DFT results

PBE+D3(BJ) gives GaAl<sub>2</sub>N<sub>3</sub> [No. 156] (P3m1 order with 17% unlike pairs) a calculated smallest valence-to-conduction band gap at the same k-point of 3.080 eV. Experiment gives GaAl2N3 (alloy, P63mc) a band gap of 4.87 eV (film, optical transmittance and reflectance). PET-MAD-S 1.6+D3(BJ) (machine-learned potential) predicts that WSSe [No. 164] (+1% biaxial strain in the (0001) plane) has a volume per atom of 20 A^3/atom. WC predicts that hexagonal close-packed Ru (at 4 GPa) has a volume per atom of 13 A^3/atom. When Ru (P63/mmc) at ambient pressure is measured, the volume is 13.57 Å³/atom (diffraction). rigid-ion Morse (force field) gives GeSi<sub>2</sub>O<sub>6</sub> [No. 21] (-1.6% uniaxial strain along [100]) a volume per atom of 15 A^3/atom. PET-OMat-S (machine-learned potential) gives TaSi<sub>3</sub>Ge<sub>4</sub> [No. 215] (remark: without LO-TO splitting) a highest phonon wavenumber at q = 0 (without LO–TO splitting) of 354 cm⁻¹. GFN1-xTB (tight binding) predicts that W<sub>2</sub>Mo<sub>2</sub>S<sub>3</sub>Se<sub>5</sub> [No. 8] (+2% biaxial strain in the (100) plane) has a harmonic mean of the directional hole effective masses of 1.255 m₀. PBEsol gives ScNi<sub>6</sub>C<sub>2</sub>Te<sub>2</sub> [No. 6] (+2.4% biaxial strain in the (100) plane, other dimensions held) a density of electronic states g(E) within roughly 0.4 eV on either side of the Fermi level of 0.572 states/eV per atom, a strain energy of 8.401 meV atom⁻¹ and a mean in-plane stress σ<sub>∥</sub> (positive = tensile) of 3.670 GPa. SevenNet-l3i5 (machine-learned potential) predicts that Pb<sub>2</sub>CGe [No. 8] has a B<sub>0</sub> of 45 GPa. PET-OMAD-S (machine-learned potential) predicts that Si5C4Ge [Cm] (+1.6% biaxial strain in the (001) plane) has a volume per atom of 12 A^3/atom. PBEsol predicts that MgMn<sub>6</sub>Sn<sub>6</sub> [No. 191] (-1.5% biaxial strain in the (0001) plane) has a unit cell dimension a of 5.282 Å, a lattice constant c of 8.858 Å, a D<sub>calc</sub> of 8.272 g/cm³, an average nearest-neighbor distance ⟨d<sub>NN</sub>⟩ of 2.683 Å, a shortest Mn–neighbor distance in the first coordination shell of 2.641 Å and a largest Mn–ligand distance in the first coordination shell of 2.718 Å. When unstrained MgMn6Sn6 (P6/mmm) is measured, a = 5.517, c = 9.032 Å (powder, X-ray diffraction). PBEsol predicts that AlGa<sub>2</sub>Sb<sub>3</sub> [No. 156] has an arithmetic mean of the Voigt and Reuss shear moduli of 30.38 GPa, a polycrystalline Young's modulus (Hill) of 76.41 GPa, an elastic constant C<sub>11</sub> of 98.30 GPa, an elastic constant C<sub>12</sub> of 32.65 GPa and an elastic constant C<sub>13</sub> of 26.57 GPa. PBEsol gives an isolated sheet of GeSSe (remark: doubtful) a CBM depth below vacuum of 5.5 eV. PBEsol gives Cu3Au-type VIr<sub>3</sub> (remark: without LO-TO splitting) a highest phonon wavenumber at q = 0 (without LO–TO splitting) of 185 cm⁻¹. PBEsol gives C15 HfNi<sub>2</sub> [No. 227] an enthalpy of formation of -0.5 eV per atom. PBE predicts that In<sub>5</sub>P<sub>4</sub>As [No. 119] (+0.75% biaxial strain in the (001) plane) has an out-of-plane strain ε<sub>⊥</sub> for the (001) orientation of -0.793 %. PBEsol gives Al<sub>3</sub>P<sub>2</sub>N [No. 36] a B<sub>0</sub> of 114 GPa.